[PET-OMat-S (machine-learned potential)] NbHg6 in #225: cell volume per atom = 24.3 Å³/atom
[DFT-LDA] CuInSn2O6 in #38: cell volume per atom = 13.1 Å³/atom
[DFT (r2SCAN)] Ti6CN5 in #10: cell volume per atom = 9.6 Å³/atom
[spline MEAM (force field)] Ti in P6/mmm, at 3 GPa: cell volume per atom = 16.8 Å³/atom [lab value: Ti (P63/mmc) at ambient pressure: volume 17.64 Å³/atom (diffraction)]
[PET-OMAD-S (machine-learned potential)] Sc2SeTe2 in P-6m2: cell volume per atom = 29.5 Å³/atom
[RPBE] Nb4C3N in Pm-3m: cell volume per atom = 11.5 Å³/atom
[DFT (PBEsol)] Th2InH4 in #140: cell volume per atom = 13.7 Å³/atom
[DFT (PBEsol)] GaAlP2 in #156: cell volume per atom = 20.3 Å³/atom
[PBEsol+D3(BJ)] Ga2SeS in #160: cell volume per atom = 21.6 Å³/atom
[DFT (PBEsol)] Hf5CN4 in #166, biaxial ε∥ = +2%, (0001) plane: cell volume per atom = 11.8 Å³/atom
[DFT (PBE)] ZnSiO3 in #155, +2.4% uniaxial strain parallel to [0001]: cell volume per atom = 9.3 Å³/atom [lab value: unstrained ZnSiO3 (C2/c): volume 11.05 Å³/atom (diffraction)]
[SevenNet-0 (machine-learned potential)] Pb3HfNb2O9 in #65, biaxial ε∥ = -2.4%, (001) plane: cell volume per atom = 13.6 Å³/atom
[PET-OMat-S (machine-learned potential)] Li2SrNb2O7 in #63: cell volume per atom = 12.2 Å³/atom [lab value: volume 11.74 Å³/atom (diffraction)]
[PET-OMat-S (machine-learned potential)] SiC7 in #215: cell volume per atom = 6.9 Å³/atom
[DFT (PBE)] galena (PbS) in Fm-3m: cell volume per atom = 27.1 Å³/atom [lab value: volume 25.91 Å³/atom (150 K, diffraction)]
[DFT-LDA] rutile GeO2 in #136, biaxial ε∥ = +1.6%, (001) plane: cell volume per atom = 9.3 Å³/atom [lab value: unstrained GeO2 (P42/mnm): volume 9.20 Å³/atom (diffraction)]